LDA predicts that half-Heusler ZrCoBi (+1.5% biaxial strain in the (110) plane) (remark: doubtful) has an effective mass of electrons of 1.69 m_0.

MS2 gives an atomically thin sheet of platinum diselenide a CBM depth below vacuum of 4.29 eV.

PW91 gives RhCoAl2 (C2/m, no. 12) (remark: not the ground state) a mean atomic volume of 13.5 Å³/atom.

SevenNet-l3i5 (machine-learned potential) gives Al3Mo2 (Fmmm, no. 69) a mean atomic volume of 15.9 Å³/atom.

PBE+U predicts that NaCr2NbO6 (R3, no. 146) has a mean atomic volume of 11.3 Å³/atom.

SevenNet-l3i5+D3(BJ) (machine-learned potential) predicts that MoSTe (P-3m1, no. 164) (-0.8% biaxial strain in the (0001) plane) has a mean atomic volume of 20.7 Å³/atom.

PBE gives In2CTe (R-3m, no. 166) a mean atomic volume of 20.9 Å³/atom.

PBEsol predicts that MgCdSSe (Pmm2, no. 25) (-2% biaxial strain in the (001) plane) has a longest Se bond length in the first coordination shell of 2.607 Å and an ε⊥ (normal to the (001) plane) of 2.919 %.

PET-OMAD-S (machine-learned potential) gives high quartz (silicon dioxide) (-2% biaxial strain in the (0001) plane) an E(ε) − E(0) of 4.667 meV atom⁻¹ and a mean in-plane stress (negative in compression) of -2.684 GPa.

optB86b-vdW predicts that Tl2Ga2SeTe3 (Fmm2, no. 42) (-0.75% uniaxial strain along [100]) (remark: doubtful: the k-points may have missed a band edge, or a crossing of bands) has a theoretical electronic band gap of 0.29 eV.

LDA predicts that HfTiSe4 (P-3m1, no. 164) (+3% uniaxial strain along [11-20]) has a density of states within about 0.2 eV of the Fermi energy of 0.222 states/eV per atom.

PBE predicts that W2AuAl5 (P4/mmm) (+1.5% biaxial strain in the (001) plane, other dimensions held) has an E(ε) − E(0) of 8.324 meV atom⁻¹ and a mean in-plane stress (negative in compression) of 5.526 GPa.

PBEsol predicts that cubic SrTiO3 (Pm-3m) (-1.5% biaxial strain in the (111) plane) has a mean atomic volume of 11.6 Å³/atom. As measured, unstrained SrTiO3 (Pm-3m) has a volume of 11.91 Å³/atom (diffraction).

PET-OMAD-S (machine-learned potential) predicts that Cd2TiSnO6 (R3, no. 146) (+1% biaxial strain in the (0001) plane) has a mean atomic volume of 12.5 Å³/atom.

PBE+D3(BJ) gives BiGaPAs (P3m1, no. 156) (on the lattice of InGaPAs) a theoretical electronic band gap of 0.00 eV.

AM05 predicts that Cu3In2AlO6 (C2/m, no. 12) (at 12 GPa) has a theoretical lowest direct bandgap of 1.474 eV.

PET-OMAD-S (machine-learned potential) predicts that fluorite-type cobalt disilicide (+1.5% biaxial strain in the (001) plane) has an E(ε) − E(0) of 4.981 meV atom⁻¹ and a mean in-plane stress (negative in compression) of 4.206 GPa.

LDA gives InScN2 (R3m, no. 160) a mean atomic volume of 14.5 Å³/atom.

PBE predicts that MnCoPd3Fe3 (P-4m2, no. 115) has a mean atomic volume of 13.6 Å³/atom.

SevenNet-l3i5 (machine-learned potential) predicts that wurtzite cadmium(II) oxide (P63mc, no. 186) (remark: without LO-TO splitting) has a top zone-centre optical mode of 421 cm-1. As measured, CdO (rocksalt, Fm-3m) has a highest zone-centre phonon of 262 cm⁻¹ (infrared measurements).

PBEsol predicts that orthorhombic NiGe (Pnma) (-1.2% biaxial strain in the (001) plane) has an a of 5.234 Å, a unit-cell parameter b of 3.418 Å, a lattice constant c of 5.819 Å, a density ρ of 8.380 g cm⁻³, an average nearest-neighbor distance of 2.318 Å and a shortest bond length from Ni to its first coordination sphere of 2.318 Å. Measurements on NiGe (Pnma) find a = 5.4, b = 3.45, c = 5.85 Å (powder, X-ray diffraction, on the paper's own axes).

PBEsol gives cubic perovskite strontium ferrate(IV) (Pm-3m, no. 221) (spins alternating (110) planes) a mean atomic volume of 11.1 Å³/atom.

LDA gives NaAlSi (P4/nmm, no. 129) (+2.25% biaxial strain in the (001) plane) a lowest optical phonon frequency at Γ (imaginary shown as negative) of 116.5 cm-1.

PBEsol predicts that Mn6IrPd (P-6m2) has a theoretical electronic band gap of 0.00 eV.

PBE predicts that an atomically thin sheet of W2S3Te (remark: doubtful) has a hole eff. mass (directional harmonic avg.) of 3.210 m_0.

SCAN predicts that SnReS3Se (P3m1) has a density of states within about 0.2 eV of the Fermi energy of 0.403 states/eV per atom.

MACE-MPA-0 (machine-learned potential) gives Mn3FeSi4 (R3, no. 146) (+2% uniaxial strain along [0001]) an E(ε) − E(0) of 4.022 meV atom⁻¹ and an applied uniaxial stress (σ > 0 for tension) of 5.574 GPa.

PBEsol gives an atomically thin sheet of ScGe2SbS5 (-2% biaxial strain in its plane) (remark: doubtful) a valence band maximum below the vacuum level of 6.33 eV.

GLLB-SC gives InNbC2 (P63mc, no. 186) (-4.5% biaxial strain in the (0001) plane, other dimensions held) a hole eff. mass (directional harmonic avg.) of 1.009 m_0.

PBEsol predicts that double perovskite Ba2CaOsO6 (at 12 GPa) has a density of states within about 0.2 eV of the Fermi energy of 0.565 states/eV per atom, a spin polarization ratio near the Fermi energy of 41.47 % and a largest on-site spin moment of 0.718 μB.

SevenNet-0 (machine-learned potential) predicts that NaLaHfZrO6 (F-43m, no. 216) has a mean atomic volume of 14.2 Å³/atom.

PET-OMAD-S (machine-learned potential) gives Ag2Sn (R-3m, no. 166) a mean atomic volume of 19.5 Å³/atom.